Simulation summary

Crystal & Symmetry & Case & Method & Result & lab value \\
\hline
Pd8GaSn2 & Immm & - & DFT-r2SCAN & E$_{form}$ -0.5 eV atom⁻¹ & - \\
RbCuI$_{2}$Br$_{6}$ & P$\bar{1}$, #2 & - & r2SCAN + SOC & SOC-induced valence-band spin splitting 0.00 meV; VB spin-splitting coefficient α 0.00 eV Å; conduction-band spin splitting Δ$_{c}$ 0.00 meV; conduction-band spin-splitting coefficient α 0.00 eV Å & - \\
Zr$_{6}$ON & P$\bar{3}$1c, #163 & - & DFT-r2SCAN & average interband dielectric loss factor ε″ over the 800–2500 nm band 35 & - \\
LiTlZnF4 & P21/m & - & DFT-r2SCAN & E$_{form}$ -2.5 eV atom⁻¹ & - \\
BaAu$_{2}$Zn$_{3}$ & P6/mmm, #191 & - & DFT-r2SCAN & computed E$_{gap}$ 0.0 eV & - \\
Li3CaCoN3 & R-3 & - & DFT-r2SCAN & atomic volume 11 Å³ per atom & - \\
Ba$_{2}$YbSbO$_{6}$ & Fm$\bar{3}$m, #225 & - & DFT-r2SCAN & Pugh's ductility index (B/G) 1.70; longitudinal sound velocity 5.92 km s⁻¹; transverse acoustic velocity 3.40 km s⁻¹; mean acoustic wave velocity 3.77 km s⁻¹; Debye temperature (Θ$_{D}$) 458 K; κ$_{min}$ 1.2 W/(m K) & - \\
MgAg14Sn & P4/mmm & - & DFT-r2SCAN & Ag 4d partial density of states at the Fermi level per eV per Ag atom 0.036; Sn 5s partial density of states at the Fermi level per eV per Sn atom 0.087; Sn 5p partial density of states at the Fermi level per eV per Sn atom 0.43 & - \\
RbGdHgSe3 & Cmcm & - & r2SCAN+rVV10 & magnetic moment 0.0 μB per atom & - \\
Cu$_{2}$GeS$_{3}$ (copper germanium sulphide) & Cmc2$_{1}$, #36 & - & DFT-HSE06 & computed E$_{gap}$ 1.5 eV & Cu2GeS3 (Cc): band gap = 1.59 eV (exciton photoluminescence) \\
C6H10HgO2 & P21/c & - & r2SCAN+rVV10 & mean Bader effective charge Q$_{B}$ of Hg 0.65 e; mean Bader effective charge Q$_{B}$ of H 0.04 e; mean Bader effective charge Q$_{B}$ of C 0.23 e; mean Bader effective charge Q$_{B}$ of O -1.23 e & - \\
Ca$_{3}$CdSe$_{4}$ & P4/mmm, #123 & - & r2SCAN+rVV10 & Cd–Se nearest-neighbor distance 2.86 angstrom; Ca–Se nearest-neighbor distance 2.88 angstrom & - \\
C$_{12}$H$_{8}$Br$_{2}$GeN$_{2}$ & C2/c, #15 & - & r2SCAN+rVV10 & nitrogen 2p occupation number per atom 3.2; nitrogen 2p band centre (filled states only, valence band top at zero) -5.73 eV; hydrogen 1s occupation number per atom 0.6; hydrogen 1s band centre (filled states only, valence band top at zero) -6.33 eV; germanium 4s occupation number per atom 1.8; germanium 4s band centre (filled states only, valence band top at zero) -5.57 eV & - \\
ordered Ga$_{0.2}$Al$_{0.8}$P & Imm2, #44 & - & DFT-r2SCAN & average Bader volume of Ga 14.8 Å³; average Bader volume of Al 6.3 Å³; average Bader volume of P 33.0 Å³ & - \\
ScAlSn & Cmcm, #63 & 119Sn Mössbauer parameters & DFT-r2SCAN & isomeric shift of Sn referred to CaSnO$_{3}$ or SnO$_{2}$ 1.88 mm/s; Sn quadrupole splitting 0.82 mm/s; electric field gradient V$_{zz}$ at Sn -8.95 ×10²¹ V/m²; electric field gradient asymmetry η at the tin nucleus 0.84 & - \\
Cu6Zn8Ge & R-3 & - & DFT-r2SCAN & interband ε$_{2}$ at 3 eV 12; interband ε$_{2}$ at 5 eV 5.6 & - \\
AgAlSnS$_{4}$ & Imma, #74 & 119Sn Mössbauer parameters & DFT-r2SCAN & isomeric shift of Sn referred to CaSnO$_{3}$ or SnO$_{2}$ 1.19 mm/s; Sn quadrupole splitting 0.30 mm/s; electric field gradient V$_{zz}$ at Sn -3.50 ×10²¹ V/m²; electric field gradient asymmetry η at the tin nucleus 0.51 & - \\
6H-perovskite NaBa$_{3}$Ru$_{2}$O$_{9}$ & - & - & DFT-r2SCAN & color coordinate L* 53; colour parameter a* -9; b* value -5; metric chroma C*$_{ab}$ 10 & - \\
K$_{2}$Ga$_{2}$Sn & I4/mmm, #139 & - & DFT-HSE06 & computed E$_{gap}$ 0.0 eV & - \\
Rb$_{2}$CrCl$_{4}$F$_{2}$ & Fmmm, #69 & - & r2SCAN+U+rVV10 & Cr–F nearest-neighbor distance 1.79 angstrom; Cr–Cl nearest-neighbor distance 2.30 angstrom; Rb–Cl nearest-neighbor distance 3.32 angstrom & - \\
CuV(PO$_{4}$)$_{2}$ & P2$_{1}$/m, #11 & - & DFT-r2SCAN & C$_{11}$ 102 GPa; C$_{12}$ 0.8 GPa; C$_{13}$ 36.8 GPa; C$_{22}$ 185 GPa; C$_{23}$ -8.6 GPa; C$_{33}$ 136 GPa & - \\
Sc$_{3}$B$_{5}$O$_{12}$ & Pmna, #53 & - & DFT-r2SCAN & scandium 3d occupation number per atom 1.1; scandium 3d band centre (filled states only, valence band top at zero) -2.97 eV; boron 2p occupation number per atom 1.0; boron 2p band centre (filled states only, valence band top at zero) -5.63 eV; oxygen 2p occupation number per atom 4.9; oxygen 2p band centre (filled states only, valence band top at zero) -3.27 eV & - \\
ordered Ba$_{0.5}$Sr$_{1.5}$Pb & Pmc2$_{1}$, #26 & - & r2SCAN shifted to the HSE06 gap & static refractive index n(0) 4.03; ion-clamped dielectric constant 16.2; RI at 589 nm 3.36; static electronic birefringence 0.130; Δn(589 nm) 0.528; direct absorption edge (α = 1 μm⁻¹) 0.51 eV & - \\
Ag$_{2}$Zn(SCN)$_{4}$ & C2/c, #15 & - & r2SCAN + SOC & SOC-induced valence-band spin splitting 0.00 meV; VB spin-splitting coefficient α 0.00 eV Å; conduction-band spin splitting Δ$_{c}$ 0.00 meV; conduction-band spin-splitting coefficient α 0.00 eV Å & - \\
Ti$_{2}$TaAl & Cmcm, #63 & - & DFT-r2SCAN & C$_{44}$ 53.8 GPa; C$_{55}$ 83.2 GPa; C$_{66}$ 60.9 GPa & - \\
Rb$_{2}$NaMgF$_{6}$ & Fm$\bar{3}$m, #225 & - & DFT-r2SCAN & magnetization 0.077 T; Fermi-level spin polarization -100 % & - \\
C$_{12}$H$_{20}$F$_{2}$GeN$_{2}$O$_{2}$ & C2/c, #15 & - & r2SCAN+rVV10 shifted to the HSE06 gap & direct absorption edge (α = 1 μm⁻¹) 6.23 eV; computed offset of the absorption onset above the band gap 0.01 eV; direct absorption edge (α = 10 μm⁻¹) 6.38 eV; α$_{direct}$ at λ = 589 nm 0.00 per μm; theoretical maximum power conversion efficiency of a 0.5 μm thick solar cell from direct absorption 0.0 % & - \\
P$_{2}$TeS$_{8}$ & C2/m, #12 & - & r2SCAN+rVV10 & intralayer electron effective mass 0.14 m0; conduction-band density-of-states effective mass 1.5 m0; effective density of states at the conduction band edge at 300 K 4.4e+19 cm⁻³; CB1–CB2 separation 0.44 eV; hole effective mass 2.7 m0; in-plane m$_{h}$* 2.0 m0 & - \\
NaTlSnBr$_{6}$ & P$\bar{3}$1c, #163 & - & r2SCAN+rVV10 & hull distance 50 meV atom⁻¹; cohesive energy per atom 2.77 eV atom⁻¹; ρ 4.47 g/cm^3; formation energy per atom including spin-orbit coupling -0.989 eV atom⁻¹ & - \\
Hf4NiRh & I422 & - & DFT-r2SCAN & density of electronic states at ε$_{F}$ 1.32 per eV per atom & - \\
La$_{2}$YSb$_{3}$ & Immm, #71 & - & r2SCAN+rVV10 & lanthanum 5d occupation number per atom 2.0; lanthanum 4f occupation number per atom 0.2; DOS-weighted average of E − E$_{F}$ over occupied La 4f states -1.26 eV; yttrium 4d occupation number per atom 1.9; antimony 5s occupation number per atom 1.5; DOS-weighted average of E − E$_{F}$ over occupied Sb 5s states -8.64 eV & - \\
RbRuO$_{4}$ & I4$_{1}$/a, #88 & - & DFT-r2SCAN & atomic volume 19 Å³ per atom & - \\